Computed values

Formula & Symmetry & System & Theory & Remark & Result & measured \\
\hline
Ag2CuAl & P4/mmm, no. 123 & - & HSE06 hybrid DFT & doubtful: it relaxed to a cell whose proportions differ from the given one's by over 8% & calculated Eg 0.00 eV & - \\
Ti3Ir2NiPb2Si & Amm2, no. 38 & - & OFR2 & - & average DOS within approximately ±0.2 eV of the Fermi level 0.690 states/eV per atom & - \\
CdBiAsO5 & P-1, no. 2 & (001)-plane biaxial strain: +3% & DFT (PBEsol) & - & strain-induced change in total energy 7.041 meV per atom; average in-plane stress (σxx + σyy)/2 (tensile > 0) 2.679 GPa & - \\
B1 LaSb & - & - & BLYP & - & average DOS within approximately ±0.2 eV of the Fermi level 0.082 states/eV per atom; E − E(P4/mmm) -372.5 meV per atom & - \\
Sc6RuSe2 & P-62m & - & SevenNet-0 (machine-learned potential) & - & formation energy per atom -0.91 eV atom⁻¹ & - \\
Ru4CoAu4 & I4/mmm, no. 139 & (100)-plane biaxial strain: -3.6% & optB88-vdW & - & magnetization M 0.30 μ_B/atom & - \\
Ge2SnSSe5 & Cm & - & DFT-LDA & doubtful: it includes the strain energy of another functional's geometry & formation energy per atom -0.25 eV atom⁻¹ & - \\
Ga2TeSe2 & P1, no. 1 & - & HSE12 & - & calculated Eg 2.32 eV & - \\
SrZrO3 & R-3, no. 148 & - & DFT (PBEsol) & - & B0 124 GPa & SrZrO3 (Pnma): bulk modulus 157 GPa (powder, quoted from McKnight et al. and Knight and Bull) \\
Sb4S3 & R-3m, no. 166 & (0001)-plane biaxial strain: +2%, cell clamped out of plane & r2SCAN+rVV10 & - & avg. NN distance rNN 2.792 Å; smallest first-neighbour distance of sulfur 2.723 Å; longest S bond length in the first coordination shell 2.921 Å & - \\
WCu5 & P-62m, no. 189 & - & PET-OMat-S (machine-learned potential) & - & G_VRH 53.38 GPa; VRH-averaged elastic modulus E 144.0 GPa; c11 248.3 GPa; c12 150.4 GPa; c13 90.16 GPa; c33 273.1 GPa & - \\
2H-ZnSe & - & ε_[1-100] = -2.25%, uniaxial & r2SCAN meta-GGA & - & orientationally averaged effective hole mass (harmonic average) 0.346 mₑ; strain-induced change in total energy 2.905 meV per atom; uniaxial stress (+ tensile, − compressive) -1.798 GPa & unstrained ZnSe (zincblende, F-43m): hole mass 0.6 m_e (300 K) \\
Pt2PbSi2 & P63/mmc, no. 194 & - & BEEF-vdW & - & formation energy per atom -0.34 eV atom⁻¹ & - \\
Ca2Al2Te5 & P-3m1, no. 164 & (0001)-plane biaxial strain: +1.6% & rev-vdW-DF2 & - & calculated Eg 0.20 eV & - \\
Sc2Hf2Pd9Pt3 & Fmm2, no. 42 & - & PET-OMat-S (machine-learned potential) & - & B0 171 GPa & - \\
Au2In & P63/mmc, no. 194 & - & HSE06 hybrid DFT & - & calculated Eg 0.00 eV & - \\